We ran r2SCAN meta-GGA on cubic LaH2 (P = 10 GPa) and found that its λ_ep is 0.243 and its electron mean free path (EMFP) at 300 K is 9.586 nm. We ran PET-OMAD-S (machine-learned potential) on ordered AlP0.5Sb0.5 (No. 160) (remark: without LO-TO splitting) and found that its highest Γ-point phonon frequency is 409 1/cm. When LaScO3 (No. 187) (P = 3 GPa) is calculated with GGA-PBEsol, the (V − V_0)/V_0 is -2.465 %. We ran GGA-PBEsol on Na2HgO2 (No. 139) (-3% equibiaxial strain in (001)) and found that its elastic stiffness coefficient c33 is 172.0 GPa, its elastic stiffness coefficient c44 is 13.26 GPa, its elastic strain energy is 8.731 meV atom⁻¹, its half-trace of the in-plane stress tensor (compression negative) is -3.186 GPa, its Poisson's ratio ν_H in the Hill approximation is 0.308 and its polycrystalline longitudinal sound velocity is 3.865 km/s. When TiNbCo6 (No. 187) is calculated with SevenNet-l3i5 (machine-learned potential) (remark: without LO-TO splitting), the highest Γ-point phonon frequency is 274 1/cm. We ran HSE06@PBE on CaMg2Bi2 (No. 164) (P = 1 GPa) and found that its theoretical energy band gap is 1.17 eV. When Li2PdIn (F-43m) is calculated with GGA-PBEsol, the atomic volume is 15.7 Å³ per atom. We ran GGA-PBEsol on TiN (uniaxial ε_[001] = +3.6%, ε_⊥ = 0) and found that its electrical resistivity at 300 K is 18.3 uOhm cm. In experiments on unstrained TiN (rock-salt, Fm-3m), the resistivity is 25 μΩ cm. When Ta (No. 229) is calculated with GGA-PBEsol, the Poisson's ratio ν_H in the Hill approximation is 0.357, the polycrystalline longitudinal sound velocity is 4.169 km/s, the polycrystalline transverse sound velocity is 1.966 km/s and the θ_D from the mean sound velocity is 253.0 K. In the lab, it shows a Poisson's ratio of 0.35 (body-centered cubic), a longitudinal speed of sound of 4.158 km/s (cubic, 0 K), a transverse speed of sound of 2.03 km/s and a Debye temperature of 240 K (calorimetric, limit at 0 K). When matlockite-type BaFBr is calculated with HSE06@PBE, the theoretical energy band gap is 5.99 eV. As measured, it has a band gap of 8.3 eV (excitation spectrum threshold). We ran GGA-PBEsol on NiCuRu (No. 156) and found that its elastic stiffness coefficient c13 is 135.6 GPa, its elastic stiffness coefficient c33 is 395.4 GPa, its elastic stiffness coefficient c44 is 89.03 GPa, its Drude ħω_p (rms average over x, y and z) is 6.059 eV, its ab-plane unscreened plasma frequency is 6.462 eV and its ħω_p,c is 5.159 eV. When HfWTiC (No. 187) is calculated with GGA-PBE, the theoretical energy band gap is 0.00 eV.